DFT results

GdNi₂B₂ (space group C2/c, No. 15); r²SCAN; formation enthalpy: -0.55 eV atom⁻¹
half-Heusler lithium zinc nitride; HSE06; calculated bandgap: 1.95 eV; vs observed: band gap = 1.98 eV (photoacoustic spectroscopy)
La₃HgN (space group Pm3̄m, No. 221); PBE; calculated bandgap: 0.00 eV
Zr₅Bi₃ (space group P6₃/mcm, No. 193); PBE; ρ: 9.33 g/cm^3; ΔE vs. competing phases: 39 meV atom⁻¹; cohesive energy of the solid: 5.14 eV atom⁻¹; DOS at E_F: 1.38 per eV per atom
Fe₃TiO₆ (space group P1, No. 1); r²SCAN+U; atomic volume: 10.4 Å³ per atom
HgPt₂I₆ (space group Pc, No. 7); r²SCAN+rVV10; magnetization M: 0.00 μB/atom
MnHf₂O₆ (space group P4₂/mnm, No. 136); PBE; ρ: 8.02 g/cm^3; ΔE vs. competing phases: 82 meV atom⁻¹; cohesive energy of the solid: 6.73 eV atom⁻¹
sodium hexafluorophosphate (space group Ia3̄, No. 206); r²SCAN0; magnetization M: 0.00 μB/atom
AgRuF7 (space group C2/c); r²SCAN; atomic volume: 16.3 Å³ per atom; vs observed: AgRuF7 (P21/c): volume = 14.41 Å³/atom (diffraction)
Mg₃FeH₆ (space group P6₃/mmc, No. 194); HSE06; calculated bandgap: 1.09 eV
KNaSiF6 (space group P42/mmc); PBE; formation enthalpy: -3.09 eV atom⁻¹
NaSmO2 (space group Cccm); r²SCAN, harmonic; min ω_opt(Γ) (r2SCAN, < 0 if imaginary): 57 cm⁻¹; highest zone-centre mode frequency from r²SCAN, neglecting LO–TO splitting: 554 cm⁻¹; ω_min at cell-doubling q-points (r2SCAN, negative if imaginary): 48 cm⁻¹; frequency of the most unstable phonon mode from r2SCAN (negative, or 0 if all modes are stable): 0 cm⁻¹; maximum phonon frequency (r2SCAN): 554 cm⁻¹; average phonon frequency (r2SCAN): 261 cm⁻¹
K₂Li₃InTe₄ (space group P3̄m1, No. 164); HSEsol; atomic volume: 30.5 Å³ per atom
Sc₃Mn₂P₃ (space group P4/nmm, No. 129); PBEsol (remark: the magnetic order is undecided); maximum on-site magnetic moment: 1.64 μB; magnetization: 0.33 T; absolute value of the spin polarization at E_F: 9 %; energy of the lowest non-ferromagnetic order relative to the ferromagnetic state: 0.0 meV per magnetic atom
MnFeIrO₆ (space group P3̄1c, No. 163); r²SCAN; atomic volume: 9.8 Å³ per atom
Cs₂V₂HF₅ (space group Ama2, No. 40), transition: Néel; r²SCAN+U fit to orders; Weiss constant from a fit to ordered spin states: -454 K; spin-wave bandwidth from exchange constants fitted to magnetic orderings: 53 meV; magnon velocity from energy mapping: 20.2 km/s